Computed values

crystal	symmetry	theory	remark	volume [Å³ per atom]	measured
orthorhombic TiHfO₄	Pmmm, No. 47	DFT (PBE)	-	11.7	-
rhombohedral AlScO₃	R3c, No. 161	SevenNet-l3i5 (machine-learned potential)	-	10.0	AlScO3 (Pnma): volume = 9.30 Å³/atom (293 K, diffraction)
In2AlAs3	I-4m2	DFT (PBEsol)	-	26.3	-
Fe2Co3PtNi2	Fmm2	EAM (force field)	-	11.2	-
tetragonal CsGeBr₃	I4/mcm, No. 140	PET-OMAD-S (machine-learned potential)	-	32.7	-
cubic Ag₃NO₄	P4̄3n, No. 218	DFT (PBE)	-	13.0	-
tetragonal TiCa₂SiO₆	P4/mmm, No. 123	DFT (PBEsol)	-	10.3	TiCa2SiO6 (Fm-3m): volume = 10.17 Å³/atom (diffraction)
orthorhombic BaH₂	Pnma, No. 62	r2SCAN meta-GGA	-	18.4	volume = 18.54 Å³/atom (diffraction)
orthorhombic Pd₃Fe	Pmmm, No. 47	MACE-MPA-0 (machine-learned potential)	-	14.8	-
trigonal In₂Cd₂O₅	P3̄m1, No. 164	PBE+D3(BJ)	-	13.4	-
YScAl2N4	Pmm2	PET-OMat-S (machine-learned potential)	-	10.9	-
monoclinic Mo₂Te₃S	Cm, No. 8	rev-vdW-DF2	-	23.6	-
tetragonal BeLiAs	P4/nmm, No. 129	DFT (PBEsol)	-	14.3	volume = 14.57 Å³/atom (diffraction)
trigonal MoSeTe	P3̄m1, No. 164	PBE+D3(BJ)	-	21.9	-
FeNbO4	Cmmm	DFT (PBEsol)	not the ground state	11.0	FeNbO4 (P2/c): volume = 10.82 Å³/atom (diffraction)
orthorhombic Al₃As₂P	Imm2, No. 44	DFT (PBE)	-	22.6	-